Simulation summary

We ran PBE0 on RbTi2(PO4)3 [R-3c] and found that its V/N is 13.1 Å³ per atom. Experimentally, RbTi2(PO4)3 (R-3c) has a volume of 12.97 Å³/atom (295 K, diffraction).
When BiO(IO3) [Pca21] is calculated with r2SCAN0, the V/N is 14.9 Å³ per atom. In the lab, it shows a volume of 14.96 Å³/atom (296 K, diffraction).
We ran optB88-vdW on monoclinic NaSbS2 [C2/c] and found that its V/N is 24.0 Å³ per atom. In experiments on NaSbS2 (P-1), the volume is 23.95 Å³/atom (diffraction).
When hexagonal Mn5Si3 [P63/mcm] is calculated with B3LYP, the V/N is 13.6 Å³ per atom. Experimentally, it has a volume of 12.38 Å³/atom (diffraction).
We ran r2SCAN-L on KPb2Cl5 [P21/c] (remark: it relaxed far from the starting structure) and found that its V/N is 27.6 Å³ per atom. Measurements on it find a volume of 27.44 Å³/atom (diffraction).
We ran PET-OMat (a learned potential that was trained on PBE), at its own relaxed structure and not DFT's on atokite (Pd3Sn) and found that its V/N is 16.5 Å³ per atom. In experiments on Pd3Sn (Pm-3m), the volume is 15.61 Å³/atom (diffraction).
When tetragonal PbTiO3 [P4mm] is calculated with BEEF-vdW, the V/N is 14.3 Å³ per atom. As measured, it has a volume of 12.67 Å³/atom (158 K, diffraction).
When K2SO4 [Pnma] is calculated with r2SCAN+D3, the V/N is 15.0 Å³ per atom. In experiments on it, the volume is 15.36 Å³/atom (200 K, diffraction).